{"compound": "Mg9Ge5", "space_group": "R-3, No. 148", "method": "r²SCAN", "elastic constant C11 [GPa]": 134, "elastic constant C12 [GPa]": 31.6, "elastic constant C13 [GPa]": 17.8, "elastic constant C33 [GPa]": 117, "elastic constant C44 [GPa]": 31.4, "elastic constant C14 [GPa]": 0.6}
{"compound": "Li3AmO4", "space_group": "I4/mmm, No. 139", "method": "r²SCAN", "in-plane (ab) hole effective mass [m0]": 7.6, "hole mass parallel to the c-axis [m0]": 12}
{"compound": "Tl2PbTa2O7", "space_group": "I4/mmm, No. 139", "method": "r²SCAN", "electric field gradient (EFG) V_zz at thallium nuclei [×10²¹ V/m²]": 7.68, "η_Q(Tl)": 0.00, "electric field gradient (EFG) V_zz at lead nuclei [×10²¹ V/m²]": 5.49, "η_Q(Pb)": 0.00, "electric field gradient (EFG) V_zz at tantalum nuclei [×10²¹ V/m²]": -10.9, "η_Q(Ta)": 0.00}
{"compound": "ordered Zr0.5Ti1.5As", "space_group": "I4mm, No. 107", "method": "r²SCAN", "bulk modulus [GPa]": 143}
{"compound": "LiTbO2", "space_group": "Pnma, No. 62", "method": "r²SCAN", "elastic constant C44 [GPa]": 51.7, "elastic constant C55 [GPa]": 76.5, "elastic constant C66 [GPa]": 48.7}
{"compound": "TiTa5C4", "space_group": "C2/m, No. 12", "method": "r²SCAN", "shear modulus μ [GPa]": 136, "E [GPa]": 348, "Poisson's ratio ν": 0.28, "calculated density [g cm⁻³]": 13.1, "bulk modulus under hydrostatic loading [GPa]": 264, "elastic anisotropy (universal index)": 0.18}
{"compound": "C14H15FN2O2S", "space_group": "P-1, No. 2", "method": "r2SCAN + SOC", "r²SCAN bandgap including SOC [eV]": 3.14}
{"compound": "Rb2Hg2IrO6", "space_group": "P-1", "method": "r²SCAN", "effective mass of electrons at an angle of 5° to the crystallographic b axis [m0]": 3.0, "effective electron mass at 8° to the c direction [m0]": 6.4}
{"compound": "H2SI2", "space_group": "P2_1/c, No. 14", "method": "r2SCAN+rVV10", "average atomic basin volume of hydrogen from Bader analysis [Å3]": 6.1, "average atomic basin volume of sulfur from Bader analysis [Å3]": 25.9, "average atomic basin volume of iodine from Bader analysis [Å3]": 45.8}
{"compound": "Cu3SiS4", "space_group": "I-42m, No. 121", "method": "r²SCAN", "real dielectric function ε_1(633 nm)": 3.9, "imaginary part of the dielectric constant at a wavelength of 633 nm": 0.47}
{"compound": "vacancy-ordered double perovskite Cs2ZrCl6", "method": "GW (G0W0 from r2SCAN)", "calculated energy gap [eV]": 6.50, "measured": "Cs2ZrCl6 (Fm-3m): optical gap = 4.77 eV (nanostructure, UV-visible absorption onset)"}
{"compound": "CrV2(PO4)3", "space_group": "C2/c, No. 15", "method": "r2SCAN+U", "average volume per atom [Å3/atom]": 11.8}
{"compound": "LaCuZnAl2", "space_group": "Imm2, No. 44", "method": "r²SCAN", "electric field gradient (EFG) V_zz at lanthanum nuclei [×10²¹ V/m²]": 7.31, "η_Q(La)": 0.12, "absolute value of the nuclear quadrupole coupling constant of lanthanum [MHz]": 36.4, "highest pure quadrupole resonance frequency of lanthanum [MHz]": 7.79, "electric field gradient (EFG) V_zz at copper nuclei [×10²¹ V/m²]": 0.93, "η_Q(Cu)": 0.39}
{"compound": "BaPb3S4", "space_group": "Cmmm, No. 65", "method": "r2SCAN+rVV10", "average volume per atom [Å3/atom]": 27.8}
{"compound": "Hg2GeSiP4", "space_group": "I-4", "method": "r2SCAN shifted to the HSE06 gap", "calculated energy difference ΔE (absorption onset minus band gap) [eV]": 0.24, "direct absorption onset at α = 10 μm⁻¹ [eV]": 2.35, "direct absorption coefficient at 589 nm [per μm]": 4.7, "η_max of an ideal 0.5 μm thick solar cell (direct transitions only) [%]": 26.7}
{"compound": "La2CdPdO6", "space_group": "P21/c", "method": "r²SCAN", "hole effective mass along [100] [m0]": 2.4, "m_h* (∥ b) [m0]": 2.4, "out-of-plane hole effective mass (⊥ ab) [m0]": 4.1}
{"compound": "CsSO3F", "space_group": "P2_1/c, No. 14", "method": "r²SCAN", "F 2p PDOS per atom integrated over occupied states": 5.5, "fluorine 2p band centre (filled states only, valence band top at zero) [eV]": -4.65}
{"compound": "Tl3Ni2PaO6", "space_group": "C2/m, No. 12", "method": "r2SCAN+U", "modulus of the Ni atomic spin moment with SO coupling [Bohr magnetons]": 1.69}
{"compound": "ScNbGe", "space_group": "I4/mmm", "method": "r²SCAN", "nearest-neighbour Nb–Nb distance [Å]": 2.75, "minimum Nb–Ge interatomic distance [Å]": 2.80, "minimum Sc–Ge interatomic distance [Å]": 2.82}
{"compound": "NiRu3As8", "space_group": "P2/m, No. 10", "method": "r²SCAN", "mean Bader charge on nickel atoms [e]": 0.15, "mean Bader charge on ruthenium atoms [e]": 0.03, "mean Bader charge on arsenic atoms [e]": -0.03}
{"compound": "MgZnPdF6", "space_group": "P-31c, No. 163", "method": "r²SCAN", "mean Bader charge on magnesium atoms [e]": 1.79, "mean Bader charge on zinc atoms [e]": 1.52, "mean Bader charge on palladium atoms [e]": 1.37, "mean Bader charge on fluorine atoms [e]": -0.78}
{"compound": "RbPBr3", "space_group": "P-1, No. 2", "method": "HSE", "calculated minimum direct band gap [eV]": 3.47, "calculated E_g^SOC [eV]": 3.22}
{"compound": "Zr2V2FeCo", "space_group": "Amm2, No. 38", "method": "r²SCAN", "calculated energy gap [eV]": 0.00}
{"compound": "MnPd6Pt5", "space_group": "Cmmm, No. 65", "method": "r²SCAN", "elastic constant C11 [GPa]": 264, "elastic constant C12 [GPa]": 185, "elastic constant C13 [GPa]": 187, "elastic constant C22 [GPa]": 265, "elastic constant C23 [GPa]": 182, "elastic constant C33 [GPa]": 263}
{"compound": "Sc4PdInGa2", "space_group": "R-3m, No. 166", "method": "r²SCAN", "ε_2^inter(0.5 eV)": 45, "ε_2^inter(0.75 eV)": 29, "ε_2^inter(1 eV)": 27, "ε_2^inter(1.25 eV)": 23, "ε_2^inter(1.5 eV)": 21, "ε_2^inter(2 eV)": 15}
{"compound": "Sc2NiIr", "space_group": "P4/mmm, No. 123", "method": "r²SCAN", "electric field gradient (EFG) V_zz at scandium nuclei [×10²¹ V/m²]": -2.36, "η_Q(Sc)": 0.85, "absolute value of the nuclear quadrupole coupling constant of scandium [MHz]": 12.6, "highest pure quadrupole resonance frequency of scandium [MHz]": 2.48, "electric field gradient (EFG) V_zz at nickel nuclei [×10²¹ V/m²]": 0.30, "η_Q(Ni)": 0.00}
{"compound": "NbMo4Cr", "space_group": "P4/mmm", "method": "r²SCAN", "wavelength of the reflectance dip [nm]": 400, "reflectance at the local minimum of the reflection spectrum [%]": 56}
{"compound": "RhGa4Al", "space_group": "I4/mcm, No. 140", "method": "r²SCAN", "mean Bader charge on rhodium atoms [e]": -1.93, "mean Bader charge on gallium atoms [e]": 0.06, "mean Bader charge on aluminum atoms [e]": 1.70}
{"compound": "Co3PtAl4", "space_group": "P4/mmm, No. 123", "method": "r²SCAN", "average atomic basin volume of platinum from Bader analysis [Å3]": 22.4, "average atomic basin volume of cobalt from Bader analysis [Å3]": 18.1, "average atomic basin volume of aluminum from Bader analysis [Å3]": 5.2}
{"compound": "C16H11AgF2N3O2P", "space_group": "P-1, No. 2", "method": "r2SCAN+rVV10 shifted to the HSE06 gap", "calculated energy difference ΔE (absorption onset minus band gap) [eV]": 0.02, "direct absorption onset at α = 10 μm⁻¹ [eV]": 2.85, "direct absorption coefficient at 589 nm [per μm]": 0.00, "η_max of an ideal 0.5 μm thick solar cell (direct transitions only) [%]": 8.1}
{"compound": "CsSrTiI6", "space_group": "P1, No. 1", "method": "r2SCAN+U+rVV10", "saturation magnetization [T]": 0.031}
{"compound": "BaZn3As3", "space_group": "Pm-3n", "method": "r²SCAN", "Ba-5d N(E_F) per eV per Ba atom": 0.012, "Zn-3d N(E_F) per eV per Zn atom": 0.013, "As-4s N(E_F) per eV per As atom": 0.008, "As-4p N(E_F) per eV per As atom": 0.27}